Computed values

* wurtzite gallium nitride [P6₃mc]: GW (G0W0 from LDA) theoretical band gap 2.94 eV [experiment: band gap = 3.39 eV (bulk)]
* CdCsF₆Mn [Imma]: PBE+U net magnetic moment 0.00 μB per atom
* Sr2NbSnO6 [I4/m]: MACE-MPA-0 (machine-learned potential) volume 13.8 Å³ per atom
* Br₄CdHg [C2/m], on the lattice of CdHgCl4: DFT (LDA) hole mass (harmonic mean over directions) 0.634 m_e
* 2H-silicon carbide [P6₃mc], started as wurtzite: PBE+D3(BJ) volume 10.3 Å³ per atom [experiment: volume = 10.34 Å³/atom (diffraction)]
* BiO₃Ru [R3c]: DFT-PBE lattice constant a 5.795 Å, lattice constant c 12.74 Å, density 9.627 g/cm³, mean distance to the nearest neighbour 2.129 Å, shortest distance from O to its first shell of neighbours 2.066 Å, longest distance from O to its first shell of neighbours 2.078 Å
* ferroelectric orthorhombic hafnium oxide: GW (G0W0 from PBE) theoretical smallest direct gap 6.300 eV [experiment: HfO2 (phase not stated): smallest direct gap = 5.9 eV]
* MoN₃W₂ [R32], R32 order with 67% unlike pairs: DFT-r2SCAN density of states within about 0.4 eV of the Fermi level 0.512 states/eV per atom
* Ti3Mo3Ge5 [Cm]: rSCAN density of states within about 0.4 eV of the Fermi level 0.749 states/eV per atom
* Pt₂Re₂SbSn [R3m]: PW91 density of states within about 0.2 eV of the Fermi level 1.010 states/eV per atom, spin polarisation near the Fermi level -4.03 %, largest spin moment on one atom 1.375 μB
* HfO₄Sn [Cmmm], +0.8% biaxial strain in the (010) plane: DFT-PBEsol volume 12.5 Å³ per atom
* B₆P (boron subphosphide) [R3̄m], at 1.5 GPa: DFT-PBE (remark: without LO-TO splitting) highest zone-center phonon frequency 1050 cm⁻¹
* Co₇Mn [P4/mmm], +1% biaxial strain in the (110) plane: DFT-PBE lattice constant a 5.698 Å, lattice constant c 2.818 Å, density 8.484 g/cm³, mean distance to the nearest neighbour 2.441 Å, shortest distance from Co to its first shell of neighbours 2.432 Å, longest distance from Co to its first shell of neighbours 2.483 Å
* TlMnF₃ (thallium manganese fluoride) [Pm3̄m], on the lattice of KMnF3: MACE-MPA-0 (machine-learned potential) shear modulus (Hill average) 28.88 GPa, Young's modulus (Hill average) 76.11 GPa, elastic constant C11 111.8 GPa, elastic constant C12 48.39 GPa, elastic constant C44 27.12 GPa, Poisson's ratio (Hill average) 0.318
* dhcp silver, started as P63/mmc: SCC-DFTB (tight binding) density of states within about 0.2 eV of the Fermi level 0.346 states/eV per atom, mean Fermi velocity 11.29 10⁵ m/s
* TaTi [Pmmn]: DFT-r2SCAN density of states within about 0.4 eV of the Fermi level 1.090 states/eV per atom
* AsAuLi₂ [Fm3̄m]: PW91 density of states within about 0.2 eV of the Fermi level 0.323 states/eV per atom, mean Fermi velocity 8.481 10⁵ m/s
* Al₃N₂P [Cmc2₁]: DFT-PBEsol lowest optical phonon at the zone centre (negative if imaginary) 166.0 cm⁻¹, mean electronic relative permittivity 6.873, long-wavelength refractive index (mean over directions) 2.622
* LiBiO3 [C2/c]: DFT (LDA) (remark: doubtful: it includes the strain energy of another functional's geometry) formation energy -1.47 eV per atom
* C₃GeSi₂ [P3m1]: DFT-PBE formation energy -0.02 eV per atom
* MgO₄Zn₃ [Amm2], -3.6% biaxial strain in the (010) plane: DFT-PBEsol lattice constant a 3.146 Å, lattice constant b 8.107 Å, lattice constant c 7.510 Å, density 4.931 g/cm³, mean distance to the nearest neighbour 1.919 Å, shortest distance from Mg to its first shell of neighbours 1.898 Å
* Sr2ZrRuO6 [C2/m], +1.5% uniaxial strain along [100]: MACE-MPA-0 (machine-learned potential) energy relative to the unstrained cell 1.516 meV/atom, uniaxial stress, positive in tension 2.416 GPa
* As₂GaIn₂N [P3m1]: PET-OMAD-S (machine-learned potential) (remark: without LO-TO splitting) highest zone-center phonon frequency 544 cm⁻¹
* Mn₃PtZn₄ [Cmmm], spins alternating (100) planes: DFT-PBE (remark: doubtful: it includes the strain energy of another functional's geometry) energy relative to the ferromagnetic start 41.04 meV per Mn atom
* CdCsF₂I [Pmmm]: DFT-PBE lattice constant a 4.093 Å, lattice constant b 4.433 Å, lattice constant c 15.29 Å, density 4.911 g/cm³, mean distance to the nearest neighbour 2.662 Å, shortest distance from F to its first shell of neighbours 2.276 Å
* O₈Si₃Sn [P4̄]: DFT (LDA) mean electron effective mass 2.59 electron masses
* In₂N₅Sc₃ [C2/m], +1% uniaxial strain along [001]: DFT-PBEsol energy relative to the unstrained cell 1.132 meV/atom, uniaxial stress, positive in tension 3.330 GPa
* layered lithium niobite, +3% biaxial strain in the (0001) plane: MACE-MPA-0 (machine-learned potential) volume 10.7 Å³ per atom [experiment: unstrained LiNbO2 (P63/mmc): volume = 9.66 Å³/atom (diffraction)]
* silicon-XII: DFT-PBEsol (remark: doubtful) elastic Debye temperature 608.4 K [experiment: Si (diamond, Fd-3m): Debye temperature = 640 K (300 K)]
* O₆SnSr₂Ti [P4/mmm]: MACE-MPA-0 (machine-learned potential) formation energy -2.81 eV per atom
* Ni₂PdRuSi₄ [Pm]: DFT-PBEsol lattice constant a 5.517 Å, lattice constant b 3.073 Å, lattice constant c 6.085 Å, density 7.037 g/cm³, mean distance to the nearest neighbour 2.333 Å, β of the conventional cell 90.20 °
* H₄Mg₃Se₅ [P3̄m1], at 4 GPa: DFT (LDA) volume 15.8 Å³ per atom